Simulation summary

Q: What does r2SCAN, Reuss's bound at 300 K give for MnSe (space group P63/mmc)?
A: The BR (300 K, r2SCAN) is 67.7 GPa.

Q: What does r2SCAN, Reuss's bound at 300 K give for antiperovskite Co3SnC (space group Pm-3m)?
A: The BR (300 K, r2SCAN) is 204.5 GPa.

Task: estimate the r2SCAN, Reuss's bound at 300 K result for rutile CrO2 (space group P42/mnm).
Answer: BR (300 K, r2SCAN) 241.4 GPa
Measurements on it find a bulk modulus of 235 GPa (powder, high-pressure X-ray diffraction).

Q: What does r2SCAN+rVV10, Reuss's bound at 300 K give for CrCd3Al28Sb32 (space group P-43m)?
A: The BR (300 K, r2SCAN) is 54.0 GPa.

Q: What does r2SCAN, Reuss's bound at 300 K give for MnAg4 (space group I4/m)?
A: The BR (300 K, r2SCAN) is 92.6 GPa.

Q: What does r2SCAN, Reuss's bound at 300 K give for PdPo (space group P6_3/mmc)?
A: The BR (300 K, r2SCAN) is 90.6 GPa.

Task: estimate the r2SCAN, Reuss's bound at 300 K result for Tb4MgGa6Al6 (space group Im-3m).
Answer: BR (300 K, r2SCAN) 72.2 GPa

Q: What does r2SCAN, Reuss's bound at 300 K give for CoMn3N4 (space group C2/m)?
A: The BR (300 K, r2SCAN) is 226.8 GPa.

Task: estimate the r2SCAN, Reuss's bound at 300 K result for CrZrV2O6 (space group Ibca).
Answer: BR (300 K, r2SCAN) 183.9 GPa

Q: What does r2SCAN, Reuss's bound at 300 K give for ScHfInN (space group P-6m2)?
A: The BR (300 K, r2SCAN) is 125.1 GPa.

Task: estimate the r2SCAN, Reuss's bound at 300 K result for Mn2GaCr3Se8 (space group R-3m).
Answer: BR (300 K, r2SCAN) 69.6 GPa

Q: What does r2SCAN, Reuss's bound at 300 K give for TaNiGa (space group F-43m)?
A: The BR (300 K, r2SCAN) is 177.9 GPa.

Q: What does r2SCAN, Reuss's bound at 300 K give for LaAlTeO6 (space group P-6c2)?
A: The BR (300 K, r2SCAN) is 143.8 GPa.

Q: What does r2SCAN, Reuss's bound at 300 K give for orthorhombic CoTe2 (space group Pnnm)?
A: The BR (300 K, r2SCAN) is 70.6 GPa.

Task: estimate the r2SCAN, Reuss's bound at 300 K result for ZnB2O4 (space group I-4).
Answer: BR (300 K, r2SCAN) 193.7 GPa

Q: What does r2SCAN, Reuss's bound at 300 K give for spinel MgCo2O4?
A: The BR (300 K, r2SCAN) is 207.9 GPa.

Task: estimate the r2SCAN, Reuss's bound at 300 K result for MgBeSiO4 (space group R3).
Answer: BR (300 K, r2SCAN) 145.4 GPa

Q: What does r2SCAN, Reuss's bound at 300 K give for ZrSnO4 (space group Cmmm)?
A: The BR (300 K, r2SCAN) is 199.8 GPa.

Task: estimate the r2SCAN, Reuss's bound at 300 K result for cubic Laves phase HfCo2.
Answer: BR (300 K, r2SCAN) 176.3 GPa
Experimentally, it has a bulk modulus of 167 GPa.

Q: What does r2SCAN, Reuss's bound at 300 K give for LaPt3Se4 (space group Pm-3n)?
A: The BR (300 K, r2SCAN) is 105.1 GPa.

Task: estimate the r2SCAN, Reuss's bound at 300 K result for Mg3IrO6 (space group R-3).
Answer: BR (300 K, r2SCAN) 136.4 GPa

Task: estimate the r2SCAN, Reuss's bound at 300 K result for BaEuF4 (space group P2_1/m).
Answer: BR (300 K, r2SCAN) 55.6 GPa

Q: What does r2SCAN, Reuss's bound at 300 K give for PdPb (space group P63/mmc)?
A: The BR (300 K, r2SCAN) is 85.3 GPa.

Q: What does r2SCAN, Reuss's bound at 300 K give for SrCu4Zn2 (space group P2_1/c)?
A: The BR (300 K, r2SCAN) is 67.1 GPa.